Calculations on Ga1 K8 Nb1 O8 (space group C2/m, No. 12) with DFT (LDA) (remark: doubtful: it includes the strain energy of another functional's geometry) yield a ΔH$_f$ of -1.68 eV/atom.

Calculations on Cu1 Pr2 S4 (space group I4/mmm, No. 139) (at 2 GPa) with DFT-PBEsol yield an atomic volume of 19.7 Å³/atom.

With DFT-PBEsol, we obtain for Ga2 Ir1 (space group P4/mmm, No. 123) a lowest zone-centre optic mode frequency (negative when imaginary) of 105.1 cm-1.

With PW91, we obtain for As2 Br2 Hg1 In2 (space group C2, No. 5) (+3.38% shear strain between [001] and [010]) a conduction-band effective mass of 0.23 m_e.

Calculations on Al8 La2 Mn1 (space group P4/mmm, No. 123) with r²SCAN+rVV10 yield a density of states within about 0.4 eV of the Fermi energy of 0.455 states/eV per atom, a spin polarization near the Fermi level of -26.61 % and a max. atomic spin moment m$_s$ of 2.858 Bohr magnetons.

With DFT-PBEsol, we obtain for SnCd4SeTe4 (space group R3m) a density of 7.182 g cm⁻³, an average nearest-neighbor distance of 2.960 Å, a length of lattice vector a of 4.227 Å, a unit cell dimension c of 51.90 Å and an avg. NN distance at the Cd site (6 neighbors) of 2.974 Å.

Calculations on As1 Ta1 (space group F$\bar{4}$3m, No. 216) with DFT-r2SCAN yield an atomic volume of 24.0 Å³/atom.

Calculations on a sheet of BiSbS3 with DFT-PBE yield an ionization potential of 6.00 eV.

Calculations on ordered W$_{0.5}$Mo$_{0.5}$S$_{1.5}$Se$_{0.5}$ (space group P3m1, No. 156) (at 3 GPa) with GFN1-xTB (tight binding) yield a theoretical direct band gap of 1.743 eV.

Calculations on ordered SrZr$_{0.5}$Ti$_{0.5}$O$_3$ (space group Fm$\bar{3}$m, No. 225) (-3% uniaxial strain along [001]) with DFT-PBE yield an atomic volume of 13.1 Å³/atom.

With DFT-PBEsol, we obtain for Cd1 S1 (space group P6$_3$mc, No. 186) (+1.5% uniaxial strain along [0001]) an atomic volume of 24.7 Å³/atom. Measurements on unstrained Cd1 S1 (F-43m) find a volume of 24.81 Å³/atom (diffraction).

With DFT-r2SCAN, we obtain for Au1 Co1 Sn8 (space group C222, No. 21) an atomic volume of 23.6 Å³/atom.